B7N6P in I-4m2, biaxially strained by +2.25% in the (001) plane
functional: DFT (PBEsol)
lattice parameter a: 2.696 angstrom
lattice constant c: 26.07 angstrom
theoretical density: 3.343 g/cm³
average nearest-neighbor distance: 1.623 angstrom
shortest B–X distance (X in the first shell): 1.602 angstrom
first-shell B bond distance (max.): 1.608 angstrom

SrPbRu2O6 in I-42m, biaxially strained by +1% in the (001) plane
functional: DFT (PBE)
DOS within ~0.2 eV of E_F: 0.504 states/eV per atom
spin polarization near E_F: -33.26 %
maximum spin magnetic moment on a single atom: 0.967 μ_B
E(ε) − E(0): 1.852 meV atom⁻¹
mean in-plane stress σ_∥ (positive = tensile): 2.412 GPa

WAs2 in C2/m
functional: r2SCAN meta-GGA
average volume per atom: 17.0 Å^3/atom

InAl2GaSe6, two-dimensional crystal
functional: DFT (PBE)
remark: doubtful
valence band maximum below the vacuum level: 5.77 eV

γ-P3N5, biaxially strained by -1.2% in the (001) plane
functional: DFT (PBEsol)
remark: without LO-TO splitting
ω_max(Γ): 1174 cm^-1

BaCuSnO4 in I4mm, under an applied pressure of 8 GPa
functional: DFT (PBE)
remark: doubtful
DOS within ~0.2 eV of E_F: 0.124 states/eV per atom

ZnSnO3 in R3c
functional: DFT (PBE)
E_f: -1.52 eV/atom

CoTl2O4 in Cmcm
functional: PBE+U
calculated k-mesh bandgap (can be wider than the actual bandgap, values under 0.1 eV given as 0): 0.00 eV

SnGeSe4 in P2/m, uniaxially strained by +1% along [001]
functional: PBE+D3(BJ)
E(ε) − E(0): 0.700 meV atom⁻¹
uniaxial stress (tension positive): 0.913 GPa

InGaP2 in P3m1
functional: DFT (PBEsol)
calculated direct band gap: 0.652 eV
observed: InGaP2 (alloy, F-43m): band gap 1.9 eV (295 K)

W2MoS6, sheet
functional: DFT-LDA
valence band maximum below the vacuum level: 6.02 eV

NiAl in Pm-3m, on the lattice of PdAl
functional: r2SCAN meta-GGA
B_0: 68 GPa
observed: unstrained NiAl (Pm-3m): bulk modulus 166 GPa

CsCaIBr2 in P4/mmm
functional: DFT (PBE)
C33: 33.83 GPa
C44: 6.08 GPa
Poisson's ratio (Hill): 0.273
polycrystalline longitudinal elastic wave velocity v_l: 2.883 km/s
transverse wave speed c_T in a polycrystalline solid: 1.611 km/s
Θ_D (elastic): 153.9 K

TaWCrC in P-3m1, uniaxially strained by +1.2% along [0001]
functional: optB88-vdW
average volume per atom: 13.2 Å^3/atom

WTaSeTe3 in Pm
functional: optB88-vdW
calculated band gap: 0.00 eV

WSSe, sheet, -1.2% biaxial strain in its plane
functional: GFN1-xTB (tight binding)
lowest q = 0 optical phonon frequency ν_opt (minus sign if imaginary): 214.9 cm^-1

CuZn3O4 in P3m1
functional: MACE-MPA-0 (machine-learned potential)
C44: 25.58 GPa
Poisson's ratio (Hill): 0.388
polycrystalline longitudinal elastic wave velocity v_l: 5.567 km/s
transverse wave speed c_T in a polycrystalline solid: 2.381 km/s
Θ_D (elastic): 347.4 K

ZrNBr, sheet, -2% biaxial strain in its plane
functional: DFT-LDA
valence band maximum below the vacuum level: 6.52 eV

Ag2TaNbO6 in R-3, +2% uniaxial strain along [0001]
functional: DFT (PBEsol)
average volume per atom: 12.0 Å^3/atom

PdAu7 in Fm-3m
functional: DFT (PBE)
average volume per atom: 17.6 Å^3/atom

In5AlP2As4 in Cm
functional: PET-OMAD-S+D3(BJ) (machine-learned potential)
B_0: 64 GPa

GaS, two-dimensional crystal, +1.6% in-plane uniaxial strain perpendicular to the shortest lattice vector
functional: DFT (PBE)
valence band maximum below the vacuum level: 6.19 eV

BaPbTiSnO6 in F-43m
functional: DFT-LDA
average volume per atom: 12.7 Å^3/atom

Si2GeO6 in C2, -1.5% biaxial strain in the (001) plane
functional: DFT (PBE)
E(ε) − E(0): 1.680 meV atom⁻¹
mean in-plane stress σ_∥ (positive = tensile): -1.233 GPa

MgSO4 in Cmcm, biaxially strained by -1.5% in the (001) plane
functional: LAK
remark: doubtful
direction-averaged hole mass m_h (harmonic mean): 2.019 m₀

anatase-type ZrO2, uniaxially strained by +3% along [001]
functional: DFT-LDA
calculated band gap: 4.03 eV
observed: unstrained ZrO2 (P21/c): band gap 5.5 eV

SiC in P-6m2
functional: r2SCAN+rVV10
remark: without LO-TO splitting
ω_max(Γ): 1025 cm^-1
observed: SiC (3-layer polytype, F-43m): highest zone-centre phonon 795 cm⁻¹ (Raman)

IrCoSi2 in P21, on the lattice of IrCoGe2
functional: DFT (PBEsol)
average nearest-neighbor distance: 2.305 angstrom
Si-site bond length averaged over the 13 nearest neighbours: 2.748 angstrom

Rb2NiO2 in I4/mmm
functional: MACE-MPA-0 (machine-learned potential)
B_0: 27 GPa

AlN in F-43m
functional: DFT (PBEsol)
theoretical density: 3.245 g/cm³
average nearest-neighbor distance: 1.896 angstrom
lattice parameter a: 4.378 angstrom
Al-site bond length averaged over the 4 nearest neighbours: 1.896 angstrom
observed: a = 4.38 Å (zincblende, 298 K); AlN (wurtzite, P63mc): density 3.26 g/cm³ (300 K)

GeZrTi2O8 in I-4m2
functional: DFT (PBE)
average volume per atom: 12.0 Å^3/atom

ScCuOSe in Pmm2, lattice fixed to that of ScCuOTe
functional: r2SCAN meta-GGA
remark: without LO-TO splitting
ω_max(Γ): 334 cm^-1